DFT results

Calculations on hexagonal B4N3As [P-6m2] (on the lattice of B4N3P) with PBE0 yield a calculated smallest direct gap of 1.215 eV.
With HSE03, we obtain for tetragonal scandium tantalate (ScTaO4) [P-4m2] a calculated smallest direct gap of 4.132 eV.
With rSCAN, we obtain for cubic perovskite yttrium orthoaluminate [Pm-3m] (at 15 GPa) a calculated smallest direct gap of 4.091 eV.
With HSE06@PBE, we obtain for rhombohedral MgZnGe2O6 [R3] a calculated smallest direct gap of 4.978 eV.
Calculations on SrMgF4 [P4/mmm] with HSE06@PBE yield a calculated smallest direct gap of 7.951 eV.
Calculations on stishovite (silica) [P42/mnm] (at 4 GPa) with GW (G0W0 from PBE) yield a calculated smallest direct gap of 8.105 eV. In the lab, SiO2 (P42/mnm) at ambient pressure shows an optical gap of 8.75 eV (single crystal, 290 K, optical absorption threshold).
Calculations on B3 aluminum arsenide (+4.5% shear strain between [110] and [001]) with DFT (PBEsol) yield a calculated smallest direct gap of 1.645 eV. Experimentally, unstrained AlAs (zincblende, F-43m) has a smallest direct gap of 2.95 eV (300 K).
Calculations on luzonite-type InGa3As4 with DFT-LDA (remark: doubtful: the gap is so narrow that the bands may be crossed or inverted) yield a calculated smallest direct gap of 0.092 eV. In the lab, In0.25Ga0.75As (alloy, F-43m) shows a band gap of 1.18 eV (film, strained on GaAs, optical measurement).
Calculations on Th2CeO6 [Immm] (-0.8% uniaxial strain along [001]) with r2SCAN+D4 yield a calculated smallest direct gap of 2.214 eV.
Calculations on Mg2Cd2HgSe5 [P3m1] (+1.5% biaxial strain in the (11-20) plane) with DFT (PBE) yield a calculated smallest direct gap of 0.189 eV.
With DFT (PBE), we obtain for trigonal Pb2ZnSTe2 [P3m1] a calculated smallest direct gap of 0.963 eV.
With GW (G0W0 from PBE), we obtain for hexagonal boron nitride (+3% uniaxial strain along [1-100]) a calculated smallest direct gap of 4.995 eV. In experiments on BN (hexagonal (layered), P63/mmc), the smallest direct gap is 6.42 eV (film, 300 K, photocurrent excitation spectroscopy).